Calculated properties

| Compound | Space group | Case | expt. | Method | Remark | Result |
|---|---|---|---|---|---|---|
| In2GaAlAs3P | Cm | - | - | PBE0@PBE | - | theoretical electronic band gap 1.9 eV |
| MgSiO3 | - | (100) thin film, about 10 Å thick (on the ordered crystal's own axes), with Sn for the outermost Si | - | DFT (PBE) | - | theoretical minimum vertical band gap 2.468 eV |
| TaAs2 | C2/m | - | - | DFT (PBEsol) | - | theoretical electronic gap between occupied and empty levels 0.000 eV |
| PdNi5Al6 | C2/m | - | - | DFT (PBEsol) | - | minimum atomic pair distance r_min 2.471 angstrom |
| GaAl5P6 | P1 | neutral gallium-on-aluminum antisite (Ga_Al) (site 3 of 5), 48-atom cell | - | r2SCAN0 | - | theoretical largest E_g near the Fermi energy 3.356 eV; theoretical electronic gap between occupied and empty levels 3.356 eV |
| ordered Mg0.2Zn0.8Se0.2Te0.8 | Imm2 | - | - | DFT (PBE) | without LO-TO splitting | top zone-centre optical mode 291 1/cm |
| (100)-oriented La2Sb surface | I4/mmm | 7.0 Å film | - | DFT (PBE) | - | E_surf 0.8 J m⁻² |
| ordered Ta1.5Nb0.5O5 | Amm2 | - | - | PBE0 | - | theoretical largest E_g near the Fermi energy 4.972 eV; theoretical electronic gap between occupied and empty levels 4.972 eV |
| ordered Sn0.125Si0.875 | P3m1 | neutral vacancy on the silicon sublattice (V_Si) (site 3 of 7), 32-atom cell, Si-rich | - | DFT (PBEsol) | - | defect formation energy 3.0 eV |
| L10 PdPt | - | neutral oxygen interstitial (O_i), 32-atom cell | - | DFT (PBE) | doubtful | electronic DOS in a window of about ±0.4 eV centered on the Fermi energy 1.400 states/eV per atom |
| (100)-oriented α-cristobalite GeO2 surface | P41212 | 7.5 Å film | - | DFT (PBEsol) | - | E_surf 0.4 J m⁻² |
| CdGeBr6 | R3 | 2D slab, 2 layers | - | HSE06@PBE | - | ionisation energy 7.7 eV |
| ZrSiC2 | P3m1 | substitutional boron impurity at the carbon site (B_C) (site 2 of 6), 1 in 24 | - | DFT (PBEsol) | doubtful: the moment doesn't fit the electron count, so bands are partly filled on this k-mesh | total spin moment per cell 0.750 μ_B; largest atomic spin magnetic moment 0.127 μ_B |
| TiTaSi4 | Amm2 | (010) surface, 3.5 Å film | - | DFT (PBEsol) | - | vacuum work function 4.7 eV |
| BaMn2P2 | I4/mmm | - | BaMn2P2 (ThCr2Si2-type tetragonal, I4/mmm): ordered moment 4.2 μB (powder, for Mn, neutron diffraction) | DFT-LDA | - | electronic DOS in a window of about ±0.4 eV centered on the Fermi energy 0.833 states/eV per atom; spin polarisation of the electronic states near the Fermi level -31.95 %; largest atomic spin magnetic moment 1.253 μ_B |
| (001)-oriented GaAl2 surface | C2/m | 14.1 Å film | - | DFT (PBE) | - | vacuum work function 4.1 eV |